Simulation summary

- Se2Te2WZr [P-6m2]: LDA volume 22.7 Å³/atom
- MgO4SiZn [Cmc2_1]: SevenNet-0+D3(BJ) (machine-learned potential) volume 8.9 Å³/atom
- O2Se2SnSr2 [C2/m]: r2SCAN volume 21.5 Å³/atom
- Pb4S3Se2Zn [I4mm]: PBEsol volume 25.1 Å³/atom
- GeO [P4/nmm]: rVV10 (remark: doubtful) volume 15.0 Å³/atom
- Sc2IrCu [Immm]: PBEsol volume 16.3 Å³/atom
- C2CuK [P4_2/mmc]: LDA (remark: doubtful: it relaxed to a cell whose proportions differ from the given one's by over 8%) volume 20.4 Å³/atom [measured: volume 22.92 Å³/atom (diffraction)]
- Nb2Ru [I4/mmm]: PET-MAD-S 1.6 (machine-learned potential) volume 16.6 Å³/atom